Simulation summary

MoN (molybdenum mononitride) [P6₃/mmc, no. 194] was studied in DFT (LDA), where its mean atomic volume equals 10 Å^3/atom. Experiment gives MoN (P63mc) a volume of 10.01 Å³/atom (diffraction).
Within r2SCAN0+SOC, RbCsBr2 [R-3m] is found to have a mean atomic volume of 45 Å^3/atom.
Within DFT-HSE06, In7As2Sb5 [R3m] is found to have a mean atomic volume of 33 Å^3/atom.
Zr₈Pt₂AgAu [I4/mmm, no. 139] (ε_biax = -2.4% in the (100) plane) was studied in DFT-r2SCAN, where its mean atomic volume equals 20 Å^3/atom.
Within mBEEF, Mg₃ZnO₄ [Pm, no. 6] is found to have a mean atomic volume of 12 Å^3/atom.
NaO₃ (sodium ozonide) [P2₁, no. 4] was studied in PET-OMat-S (machine-learned potential), where its mean atomic volume equals 14 Å^3/atom. Measurements on NaO3 (Imm2) find a volume of 13.33 Å³/atom (diffraction).
MgGeZn2S2O2 [Pmm2] was studied in DFT-HSE06, where its mean atomic volume equals 19 Å^3/atom.
FeGaGe [F4̄3m, no. 216] was studied in vdW-DF3-opt2, where its mean atomic volume equals 15 Å^3/atom.
Within DFT-HSE06, MnP-type platinum silicide (ε_biax = -1.5% in the (100) plane) is found to have a mean atomic volume of 15 Å^3/atom. Experiment gives unstrained PtSi (Pnma) a volume of 14.95 Å³/atom (diffraction).
Li₂HfZnIn₂ [I4mm, no. 107] was studied in DFT (LDA), where its mean atomic volume equals 17 Å^3/atom.
AgIn₂Sb [Cm, no. 8] was studied in DFT-PBEsol, where its mean atomic volume equals 24 Å^3/atom.
Mn₂CoGe [F4̄3m, no. 216] (ε_biax = -1% in the (001) plane) was studied in PET-OMat-S (machine-learned potential), where its mean atomic volume equals 12 Å^3/atom.